Calculated properties

| compound | symmetry | system | measured | method | result |
|---|---|---|---|---|---|
| cubic perovskite CsPbCl$_{3}$ | - | - | density 4.168 g/cm³ (cubic perovskite, 323 K, X-ray), a = 5.605 Å (diffraction) | DFT-PBE | density ρ 3.917 g/cm3; average nearest-neighbor distance ⟨d$_{NN}$⟩ 3.109 Å; lattice constant a 5.741 Å; average Cl-site bond length (2 nearest neighbors) 2.871 Å |
| SrTiO3 | P4/mbm | +0.8% biaxial strain in the (110) plane | - | DFT-PBEsol | perpendicular strain ε$_{⊥}$ along the (110) normal -0.462 % |